Simulation summary

| Crystal | Space group | System | Functional | Effective mass of electrons [m₀] | experiment |
|---|---|---|---|---|---|
| Bi4P2Se3 | P-3m1 | - | LDA | 0.11 | - |
| Ga5N3As2 | C2 | - | HSE06 | 0.11 | - |
| Sr2Sc2O5 | P4/mmm | - | mBJ | 0.88 | - |
| CaBi2O6 | P-31m | - | PBEsol | 0.34 | - |
| alpha-gallium(III) oxide | R-3c | ε_biax = -1.2% in the (10-10) plane | HSE06 | 0.26 | Ga2O3 (alpha (corundum, rhombohedral), R-3c): electron mass = 0.316 m_e (film, along c, infrared ellipsometry) |
| MgCd3Zn2S6 | P3m1 | ε_biax = -3% in the (11-20) plane | PBEsol | 0.17 | - |
| carbon diselenide | R-3c | at 1 GPa | r2SCAN | 1.49 | - |
| Ni3ZnO7 | R-3 | ε_biax = +2% in the (0001) plane | r2SCAN | 1.67 | - |
| Cd2PbSe2Te | P3m1 | in the unit cell of Cd2HgSe2Te | r2SCAN | 0.36 | - |
| Sr3HfTiO7 | I4mm | - | PBEsol | 0.65 | - |
| C8H18N2Te4 | C2/m | at 0.5 GPa | revTPSS | 1.45 | - |
| RbKCu4Cl4I2 | Pm | - | r2SCAN | 0.41 | - |